Computed values

- cadmium metaborate (No. 66): GGA-PBEsol (remark: doubtful) hole effective mass (harmonic mean over directions) 1.689 m_0
- marcasite-type iron diselenide (No. 58), under 2 GPa: GGA-PBEsol V/N 15.7 A^3/atom [experimental value: FeSe2 (Pnnm) at ambient pressure: volume 16.51 Å³/atom (148 K, diffraction)]
- ordered PbCdS1.5Se0.5 (No. 166): LDA heat of formation -0.57 eV atom⁻¹
- SrPbF6 (Fm-3m): SevenNet-0 (machine-learned potential) V/N 23.5 A^3/atom [experimental value: SrPbF6 (P42/mmc): volume 15.20 Å³/atom (diffraction)]
- ordered Mg0.75Hg0.25Te (No. 215), under 6 GPa: HSE06 V/N 30.2 A^3/atom
- zinc-blende aluminum antimonide, under 3 GPa: PET-OMAD-S (machine-learned potential) orientation-averaged phonon thermal conductivity at 300 K 41.63 W m-1 K-1, isotopically pure lattice thermal conductivity κ_pure at 300 K, averaged over x, y and z 42.68 W m-1 K-1 [experimental value: AlSb (cubic, F-43m) at ambient pressure: thermal conductivity 0.57 W/(cm K) (300 K)]
- InAl4N2P3 (No. 160), ε_biax = +3% in the (10-10) plane, all other strains zero: SevenNet-l3i5 (machine-learned potential) lowest optical phonon frequency at Γ (imaginary shown as negative) -111.7 1/cm
- BaPdGeSi2 (No. 107): GGA-PBEsol V/N 19.9 A^3/atom
- In2SbAsS6 (Pmn21): TASK (remark: doubtful) CBM effective mass 0.50 m_0
- CaCdAg4S4 (No. 12): HSE06 lowest optical phonon frequency at Γ (imaginary shown as negative) 36.23 1/cm
- ordered CdSnS1.5Se0.5 (No. 8): SevenNet-l3i5 (machine-learned potential) (remark: without LO-TO splitting) highest Γ-point phonon frequency 265 1/cm
- CdIn2SnO6 (No. 146), -1.5% [1-100] uniaxial strain: r²SCAN V/N 12.8 A^3/atom
- dihafnium silicide (No. 140), +2% [110] uniaxial strain: r²SCAN theoretical band gap Eg 0.00 eV
- ordered In0.5Al0.25Ga0.25Se (No. 1): HSE06 CBM effective mass 0.31 m_0
- KPS (No. 11): SCAN heat of formation -0.79 eV atom⁻¹
- MnCuAl2 (No. 123): PET-OMat-S (machine-learned potential) (remark: doubtful: it relaxed to a cell whose proportions differ from the given one's by over 8%) heat of formation -0.26 eV atom⁻¹
- PdAl (No. 198): LDA heat of formation -0.96 eV atom⁻¹ [experimental value: PdAl (phase not stated): formation enthalpy -180 kJ/mol]
- NiAu3 (No. 139): HSEsol (remark: doubtful: it includes the strain energy of another functional's geometry) E − E(P4/mmm) 38.29 meV/atom
- ScAu5Si (P4/mmm): MACE-MPA-0 (machine-learned potential) (remark: without LO-TO splitting) highest Γ-point phonon frequency 223 1/cm
- TaCo2B2 (I4/mmm), -2.25% biaxial strain in the (110) plane: HSE03 (remark: without LO-TO splitting) highest Γ-point phonon frequency 724 1/cm
- Sc3InAlN5 (R3m): PET-OMAD-S (machine-learned potential) (remark: without LO-TO splitting) highest Γ-point phonon frequency 675 1/cm
- MoNi2Cu (No. 123): WC near-Fermi-level density of states (DOS, window half-width ≈ 0.2 eV) 0.718 states/eV per atom
- Ta5MoN6 (P-6): r²SCAN intrinsic resistivity at 300 K 67.1 uOhm cm
- Na2YBiTe2Se2 (No. 10): r²SCAN V/N 29.6 A^3/atom